Computed values

* rhombohedral As2K4Zn in R-3m, (0001)-plane biaxial strain: -1%: HSE06@PBE calculated direct band gap 1.486 eV
* rutile GeO2, at a pressure of 12 GPa: DFT (PBEsol) calculated direct band gap 2.151 eV; vs observed: GeO2 (rutile, P42/mnm) at ambient pressure: optical gap = 5.35 eV (direct-allowed transition)
* AlSb, (001)-plane biaxial strain: +0.5%: PBE+SOC calculated direct band gap 0.992 eV; vs observed: unstrained AlSb (zincblende, F-43m): smallest direct gap = 2.2 eV (300 K)
* marcasite-type FeSe2 in Pnnm, uniaxial [001] strain of +2%: GW (G0W0@PBE) calculated direct band gap 0.772 eV
* cristobalite-type BO4P in I-4, (100)-plane biaxial strain: +3%: PBEsol+D3 calculated direct band gap 7.786 eV
* orthorhombic Al3P2Sb in Imm2: HSE06@PBE calculated direct band gap 1.301 eV
* trigonal GaInN3Sc in P3m1: PBEsol0 calculated direct band gap 3.685 eV
* BaFCl in P4/nmm, on the lattice of SrFCl: DFT (PBE) calculated direct band gap 4.926 eV
* MgO, uniaxial [001] strain of +1.6%: rev-vdW-DF2 calculated direct band gap 4.484 eV; vs observed: unstrained MgO (magnesia, Fm-3m): band gap = 7.8 eV
* CuAu-ordered AlAs2Ga: HSE06@PBE calculated direct band gap 1.843 eV
* rock salt BaS in Fm-3m: r2SCAN meta-GGA calculated direct band gap 2.693 eV; vs observed: smallest direct gap = 3.94 eV (NaCl structure, 2 K, at X)
* c-BP: PBE+D3(BJ) calculated direct band gap 3.440 eV; vs observed: BP (F-43m): smallest direct gap = 4.25 eV (film, photo- and electroreflectance)
* cubic SrF2 in Fm-3m: HSE06@PBE calculated direct band gap 9.173 eV
* LiAlTe2 in I-42d, on the lattice of LiGaTe2: HSE06@PBE calculated direct band gap 2.971 eV
* α-BeO4S, (001)-plane biaxial strain: +1%: DFT-LDA calculated direct band gap 7.250 eV
* AlBNP in R3m, +1.5% shear strain between [1-100] and [0001]: PBE0@PBE calculated direct band gap 3.192 eV
* LiPN2 in I-42d, at 15 GPa: PBE0@PBE calculated direct band gap 6.413 eV
* tetragonal NiP4Si3 in I-42m: DFT (PBEsol) calculated direct band gap 0.480 eV
* trigonal GeMgN2 in P3m1, (0001)-plane biaxial strain: -0.75%: HSE06@PBE calculated direct band gap 1.548 eV; vs observed: GeMgN2 (Pna21): band gap = 4.28 eV (film, optical transmittance)
* rhombohedral CuO2Sc in R-3m, keeping the NaScO2 lattice: HSE06 hybrid DFT calculated direct band gap 3.202 eV; vs observed: unstrained CuO2Sc (3-layer polytype, R-3m): optical gap = 3.88 eV (powder, UV-vis absorption spectra)
* rock salt BrNa in Fm-3m, (111)-plane biaxial strain: +2%: GW (G0W0@LDA) calculated direct band gap 6.437 eV; vs observed: unstrained BrNa (Fm-3m): band gap = 7.7 eV (single crystal)
* tetragonal AlInP2 in P-4m2, uniaxial [110] strain of -0.8%: WC calculated direct band gap 1.649 eV; vs observed: Al0.5In0.5P (alloy, F-43m): smallest direct gap = 2.61 eV (film, 6e+17 carriers per cm³, p-type cladding layer in laser structure, photoreflectance)
* InAlN2 in R-3m: revPBE calculated direct band gap 2.378 eV; vs observed: Al0.5In0.5N (alloy, wurtzite, P63mc): optical gap = 2.56 eV (film, sputtered on sapphire, degenerate n-type 10^20-10^21 cm-3, Burstein-Moss shifted)
* trigonal GeSi in P-3m1, under uniaxial strain of +3.6% in the [0001] direction, other dimensions fixed: rSCAN calculated direct band gap 0.347 eV
* BAsO4 in I-4, on the lattice of BPO4: HSE06@PBE calculated direct band gap 6.772 eV
* trigonal AlN2Sc in P3m1, keeping the ScGaN2 lattice: GW (G0W0@PBE) calculated direct band gap 4.512 eV
* cubic double perovskite Ba2MgO6W, at a pressure of 5 GPa: r2SCAN meta-GGA calculated direct band gap 3.413 eV
* antifluorite Na2S: PBE0@PBE calculated direct band gap 4.173 eV
* Föppl-structure LiO, under biaxial strain of +3% in the (11-20) plane, other dimensions fixed: DFT (PBE) calculated direct band gap 2.116 eV; vs observed: unstrained LiO (P63/mmc): optical gap = 3.0 eV (powder, 295 K, UV/Vis diffuse reflectance)
* rhombohedral SeTeW in R3m: DFT-LDA calculated direct band gap 1.476 eV
* monoclinic Al2GaPSb2 in Cm: DFT (PBE) calculated direct band gap 0.842 eV
* antifluorite Rb2S in Fm-3m, -1.6% biaxial strain in the (001) plane: DFT (PBEsol) calculated direct band gap 2.526 eV